DFT results

Crystal & Symmetry & Case & Functional & Remark & Result & observed \\
\hline
Ca2H3AsO6 & P-62m & - & DFT-r2SCAN & - & static dielectric constant 26.9 & - \\
TaMo3S8 & Imm2 & - & GFN1-xTB (tight binding) & doubtful: it relaxed to a cell whose proportions differ from the given one's by over 8% & density of states within about 0.4 eV of the Fermi level 0.338 states/eV per atom; shear modulus (Hill average) 25.37 GPa; Young's modulus (Hill average) 66.08 GPa; Poisson's ratio (Hill average) 0.302 & - \\
C1 N4 Ta4 V1 & Cm, No. 8 & - & PET-MAD-S 1.6 (machine-learned potential) & - & formation energy -1.20 eV/atom & - \\
ordered SnS0.5Se0.5 & Pmn21, No. 31 & - & DFT-HSE06 & - & calculated band gap 1.17 eV & - \\
cadmium aluminum indium oxide Cd2AlIn3O8 & R-3m, No. 166 & +3.6% biaxial (0001) strain at constant perpendicular cell length & DFT (LDA) & - & mean electron effective mass 0.13 m_e & - \\
Nb & - & under 16 GPa & EAM (force field) & - & volume 16.7 Å³/atom & Nb (Im-3m) at ambient pressure: volume = 18.56 Å³/atom (diffraction) \\
In3AlSb3As & Pm & - & PET-OMat-S (machine-learned potential) & without LO-TO splitting & highest zone-center phonon frequency 275 cm-1 & - \\
Ca2SiO4 & P63mc & - & DFT-PBEsol & - & calculated smallest direct gap 3.244 eV & - \\
W4SeS7 & Cm & -1.2% biaxial strain in the (100) plane & GFN1-xTB (tight binding) & - & hole mass (harmonic mean over directions) 1.145 m_e & - \\
Ti4VCN4 & Immm & - & MACE-MPA-0 (machine-learned potential) & - & shear modulus (Hill average) 187.6 GPa; Young's modulus (Hill average) 458.7 GPa; Poisson's ratio (Hill average) 0.223; longitudinal speed of sound in a polycrystal 9.808 km/s; transverse speed of sound in a polycrystal 5.858 km/s; elastic Debye temperature 913.6 K & - \\
Mg2NiCd2Zn & F222 & - & DFT-PBEsol & - & volume 17.5 Å³/atom & - \\
VAsCl & P3m1 & - & PBE+D3(BJ) & - & density 5.141 g/cm³; mean distance to the nearest neighbour 2.420 Å; lattice constant a 3.182 Å; lattice constant c 17.83 Å; mean distance from the Cl site to its 3 nearest neighbours 2.388 Å & - \\